Calculations on Cd2Mg2SSe2Te in Amm2, #38 with vdW-DF-C09 yield an electron effective mass of 0.14 m_e.
With QSGW, we obtain for GeSiO4 in Cmmm, #65 (using the SnSiO4 cell parameters) a calculated Eg^dir of 4.821 eV.
Calculations on W2Ca3N6 in I4/mmm, #139 (biaxially strained by +1% in the (001) plane) with SCAN yield a mean density of states in a window of roughly ±0.4 eV centred on EF of 0.079 states/eV per atom.
With PET-OMAD-S (machine-learned potential), we obtain for Mg4SiGeO8 in F-43m, #216 (biaxially strained by -1.5% in the (001) plane) a V/N of 9.6 Å³ per atom.
With HSE06+D3(BJ), we obtain for C28H18N2O2 in P2_1/c, #14 a calculated Eg^dir of 1.145 eV. Measurements on C28H18N2O2 (P21/c) find an optical gap of 1.7 eV (film, UV-vis absorption edge).
With GFN1-xTB (tight binding), we obtain for VTiN2 in R-3m, #166 (uniaxial strain ∥ [11-20]: -1.2%) a strain energy Es of 0.671 meV/atom and a σ (uniaxial, tension positive) of -2.986 GPa.
Calculations on UNCl in P4/nmm, #129 (uniaxial strain ∥ [001]: +1%) with DFT-HSE06 yield a magnetic moment of 0.67 μ_B/atom.
Calculations on ZnCdGeSe4 in I-4, #82 with DFT-HSE06 yield an electron effective mass of 0.17 m_e.
With HISS, we obtain for CuFeBr2I2 in C2 (remark: doubtful) a hole eff. mass (directional harmonic avg.) of 1.644 m_e.
With DFT-HSE06, we obtain for CaAgAsS4 in I-4 an E_f of -0.67 eV/atom.
Calculations on Sc2CoSiGe in C2/m with r2SCAN+rVV10 (remark: doubtful: it includes the strain energy of another functional's geometry) yield an E_f of -0.86 eV/atom.
Calculations on WTiCrC3 in P-6m2 (P-6m2 order with 14% unlike pairs) with DFT-PBEsol yield a mean density of states in a window of roughly ±0.4 eV centred on EF of 0.532 states/eV per atom, a spin polarization near EF of 10.35 %, a polycrystalline shear modulus in the Voigt-Reuss-Hill approximation of 171.4 GPa, a modulus of elasticity (Hill average) of 436.4 GPa, a maximum spin magnetic moment on a single atom of 0.261 Bohr magnetons and a ΔE relative to the P3m1 configuration of -0.110 meV/atom.
With DFT-r2SCAN, we obtain for ZnCd3S2Te2 in R3m, #160 an E_f of -0.67 eV/atom.
Calculations on Ti2BiNaO6 in C2/c, #15 with AM05 yield an electron effective mass of 2.60 m_e.
Calculations on C2H8ClNOGe in P-1, #2 (at a pressure of 1.5 GPa) with HSE06+D3 yield a V/N of 10.0 Å³ per atom.
With DFT (LDA), we obtain for In5Ag8Ni in Amm2, #38 (at a pressure of 10 GPa) a mean density of states in a window of roughly ±0.4 eV centred on EF of 0.317 states/eV per atom.